DFT results

Formula  Space group  System  Method  Remark  Result  measured
Zn7HgSeTe7  Pm, monoclinic  -  HSE06@PBE  -  calculated smallest direct gap 1.310 eV  -
Mg6ZnO7  R-3m  -  PBEsol  -  volume 9.4 Å³ per atom  -
Cd2Pt  Fm-3m, cubic  constrained to the PtGa2 lattice  PBE  -  calculated band gap 0.00 eV  -
Sc4GeO8  C2/m, monoclinic  constrained to the Ga4GeO8 lattice  PBEsol  -  calculated smallest direct gap 3.724 eV  -
Al6CuIr  P-6m2, hexagonal  -  PBEsol  -  density of states within about 0.2 eV of the Fermi level 0.333 states/eV per atom  -
silicon-III  -  +3% equibiaxial strain in (001)  PBE  -  energy relative to the unstrained cell 18.43 meV/atom; mean in-plane stress, positive in tension 5.248 GPa  -
1T-tin(IV) selenide  P-3m1, trigonal  uniaxially strained by -2.25% along [1-100]  LDA  without LO-TO splitting  highest zone-center phonon frequency 250 cm⁻¹  -
ScBN2  P4/mmm, tetragonal  -  PBEsol  -  bulk modulus 219 GPa  -
TiNiSi4  P4/mmm  -  MACE-MPA-0 (machine-learned potential)  -  volume 14.9 Å³ per atom  -
V4CN3  P3m1, trigonal  at 3 GPa  PBE  -  volume 10.8 Å³ per atom  -
GaS (gallium(II) sulfide)  -  2D sheet, +1% in-plane uniaxial strain perpendicular to the shortest lattice vector  PBE+D3(BJ)  without LO-TO splitting  highest zone-center phonon frequency 355 cm⁻¹  -
InAu4P  F-43m, cubic  -  PBE  -  calculated band gap 0.00 eV  -
Nb5W  P2/m, monoclinic  -  PBEsol  -  mean distance from the Nb site to its 8 nearest neighbours 2.813 Å  -
HgSO4 (mercuric sulfate)  Pmn21, orthorhombic  constrained to the CdSO4 lattice  PBEsol  -  mean distance to the nearest neighbour 1.608 Å; mean distance from the Hg site to its 6 nearest neighbours 2.408 Å  -
Sb4SeTe5  Cm, monoclinic  -  PET-MAD-S 1.6 (machine-learned potential)  doubtful: it includes the strain energy of another functional's geometry  formation energy -0.09 eV per atom  -
ZnCdCaS3  P3m1, trigonal  -1% equibiaxial strain in (0001)  PBE  -  energy relative to the unstrained cell 1.540 meV/atom; mean in-plane stress, positive in tension -0.840 GPa  -
lithium strontium aluminum fluoride (LiSAF)  -  -  PBE  -  calculated band gap 7.32 eV  optical gap 10.4 eV (optical absorption edge)
ZrCl3  P63/mcm  -  PBE+D3(BJ)  -  lattice constant a 6.331 Å; lattice constant c 6.007 Å; density 3.146 g/cm³; mean distance to the nearest neighbour 2.544 Å; shortest distance from Cl to its first shell of neighbours 2.544 Å; longest distance from Cl to its first shell of neighbours 2.544 Å  a = 6.383, c = 6.139 Å; ZrCl3 (phase not stated): density 3 g/cm³ (291 K)
Sn4S5TeSe2  Cm, monoclinic  -  HSEsol  -  calculated band gap 0.62 eV  -
ZnAu3  R-3m, rhombohedral  -  PBEsol  -  volume 16.5 Å³ per atom  ZnAu3 (Cmce): volume 16.26 Å³/atom (diffraction)
Cd4La  I4/mmm, tetragonal  under +3.6% shear between [100] and [001]  r2SCAN  -  mean distance to the nearest neighbour 2.922 Å; shortest distance from Cd to its first shell of neighbours 2.736 Å; longest distance from Cd to its first shell of neighbours 3.266 Å  -
Hg8CdMgSe10  P3m1, trigonal  -  MACE-MPA-0 (machine-learned potential)  -  bulk modulus 40 GPa  -
NiAgCu2  R-3m  -  PBEsol  -  lattice constant a 2.630 Å; lattice constant c 25.15 Å; density 9.715 g/cm³; mean distance to the nearest neighbour 2.506 Å  -
BaPbSn2O6  P4/mmm  -  PBEsol  -  calculated band gap 1.20 eV  -
MgNa2GeO4  Pmm2, orthorhombic  constrained to the Na2CdGeO4 lattice  revPBE  -  calculated band gap 0.00 eV  -
PbHfBa2O6  P4/mmm, tetragonal  uniaxially strained by -2.4% along [001]  PBE  doubtful  hole mass (harmonic mean over directions) 1.022 m_e  -
AlTi4N3 MAX phase  -  -  GFN1-xTB (tight binding)  -  volume 10.2 Å³ per atom  volume 11.33 Å³/atom (diffraction)
BiSbSeTe2  Cm, monoclinic  -  LDA  doubtful: it includes the strain energy of another functional's geometry  energy relative to the C2/m order with 56% unlike pairs 1.056 meV/atom  -
NbN (niobium mononitride)  P63mc, hexagonal  -  PBE  -  density of states within about 0.2 eV of the Fermi level 0.300 states/eV per atom; mean Fermi velocity 3.247 10⁵ m/s; shear modulus (Hill average) 50.45 GPa; Young's modulus (Hill average) 140.9 GPa; energy relative to the WC type structure 380.7 meV/atom; Poisson's ratio (Hill average) 0.396  NbN (hexagonal epsilon-NbN, P63/mmc): shear modulus 200.5 GPa (ceramic, 300 K, ultrasonic interferometry), Poisson's ratio 0.272 (ceramic, 300 K, ultrasonic interferometry); NbN (ε, hexagonal, P63/mmc): Young's modulus 480 GPa
AlGa7As8  Cm, monoclinic  -  PBE+D3(BJ)  doubtful: the gap is so narrow that the bands may be inverted  mean electron effective mass 0.02 electron masses  -
NbTiCrN3  P3m1, trigonal  -1% equibiaxial strain in (11-20)  PBEsol  -  net magnetic moment 0.36 μB per atom  -
Ti2W2SeSTe6  Pm, monoclinic  -  PBEsol  -  calculated band gap 0.00 eV  -